## 1T-HfSe2 (space group P-3m1)
DFT (LDA) results
atomic volume: 23 A^3/atom

## ZrSnTe4 (space group P2/m), sheet, 2 layers
LDA (VWN) results
DOS within ~0.2 eV of E_F: 0.393 states/eV per atom

## diantimony triselenide (space group Pnma)
PET-OMat-S+D3(BJ) (machine-learned potential) results
atomic volume: 26 A^3/atom
experiment: volume = 27.09 Å³/atom (diffraction)

## Ge₂BiSbTe₅ (space group Cm), (010) surface plane, 6.1 Å film
PET-MAD-S 1.6 (machine-learned potential) results
surface formation energy: 0.1 J/m2

## TiZrS₂Se₂ (space group Pm), As_S (next to 1 Ti and 2 Zr), 1 in 8
PBE+D3(BJ) results
DOS within ~0.4 eV of E_F: 0.255 states/eV per atom

## SrNaP (space group P6̄2m), (101̄0) surface plane, 13.3 Å film
DFT (PBEsol) results
remark: doubtful: it includes the strain energy of another functional's geometry
surface formation energy: 0.7 J/m2

## GeSi4 (space group Cm), Sb substituting for Si (site 1 of 8), 1 in 24
DFT (PBEsol) results
remark: doubtful: it includes the strain energy of another functional's geometry
substitution energy E_sub: 1.0 eV

## Zr₂Hf₂Si₄SeS₃ (space group I4mm)
DFT (PBE) results
atomic volume: 17 A^3/atom

## Hf₄CN (space group Cmmm), (100) surface plane, 3.8 Å film
DFT (PBE) results
nearest-neighbor distance averaged over all atoms: 2.204 Å
slab thickness between the outermost nuclei: 2.816 Å
smallest interatomic separation: 2.171 Å

## tetragonal rutile vanadium(IV) oxide, (100) surface plane, 4.5 Å film
DFT (PBE) results
DOS within ~0.2 eV of E_F: 0.379 states/eV per atom
spin polarization near E_F: 99.82 %
highest spin magnetic moment among all atomic sites: 1.028 Bohr magnetons

## Al₃Ga₂AsSb₄ (space group Cm), v_Al⁰ (site 1 of 3), 30-atom cell
DFT (PBEsol) results
remark: doubtful: the moment doesn't fit the electron count, so bands are partly filled on this k-mesh
total spin moment per cell: 0.552 Bohr magnetons
highest spin magnetic moment among all atomic sites: 0.045 Bohr magnetons

## BiRbO₃ (space group Pm3̄m)
DFT (PBEsol) results
unit-cell edge length a: 4.260 Å
density: 7.353 g cm⁻³
nearest-neighbor distance averaged over all atoms: 2.307 Å
mean Bi–neighbor distance (6 nearest neighbors): 2.130 Å

## TiTaGe2Si2 (space group F222), (110) surface, 6.3 Å film
DFT (r2SCAN) results
remark: doubtful: it includes the strain energy of another functional's geometry
surface formation energy: 1.7 J/m2

## InGa3Al2N6 (space group P3m1), neutral In-on-Ga antisite (site 2 of 3), 36-atom cell
PBE0@PBE results
calculated widest DOS gap near the Fermi level E_F: 3.024 eV
calculated E_gap (HOMO-LUMO): 3.024 eV

## HfZrO4 (space group P-4m2), neutral Zr interstitial, 24-atom cell, from the pure elements
MACE-MPA-0 (machine-learned potential) results
E_form: 4.9 eV

## SnZrS₂Se₂ (space group Pm)
rev-vdW-DF2 results
ΔE_f: -0.9 eV per atom

## SnAu, film, in (101̄0) orientation,, about 8 Å thick
DFT (PBEsol) results
DOS within ~0.2 eV of E_F: 0.488 states/eV per atom

## SnHfGe₂O₈ (space group C2)
DFT (r2SCAN) results
unit-cell edge length a: 6.834 Å
lattice parameter b: 10.61 Å
length of lattice vector c: 4.833 Å

## HfZrN (space group Pmn21), Nb substituting for Zr, 1 in 8
r2SCAN+SOC results
DOS within ~0.4 eV of E_F: 0.400 states/eV per atom

## zinc-blende SiGe, (110) surface plane, 15.7 Å film, hydrogen-capped
DFT (r2SCAN) results
electron affinity (EA): 3.4 eV

## rubidium fluoride (space group Fm3̄m)
DFT (LDA) results
unit-cell edge length a: 5.467 Å
density: 4.247 g cm⁻³
nearest-neighbor distance averaged over all atoms: 2.733 Å
smallest interatomic separation: 2.733 Å
experiment: a = 5.64 Å (298 K), density = 3.843 g/cm³ (rock salt, 300 K, X-ray density)

## NbWSi4 (space group P21/m), (010) surface, 6.9 Å film
PET-MAD-S 1.6 (machine-learned potential) results
surface formation energy: 2.2 J/m2

## beta-anhydrous magnesium chloride
HSE06@PBE results
calculated energy band gap: 6.9 eV
experiment: MgCl2 (R-3m): band gap = 7.5 eV (estimated from Cl K X-ray emission and absorption spectra)

## GeSi₅ (space group P3̄m1), In_Ge, 1 in 8
DFT (PBEsol) results
remark: doubtful: the moment doesn't fit the electron count, so bands are partly filled on this k-mesh
total spin moment per cell: 0.556 Bohr magnetons
highest spin magnetic moment among all atomic sites: 0.042 Bohr magnetons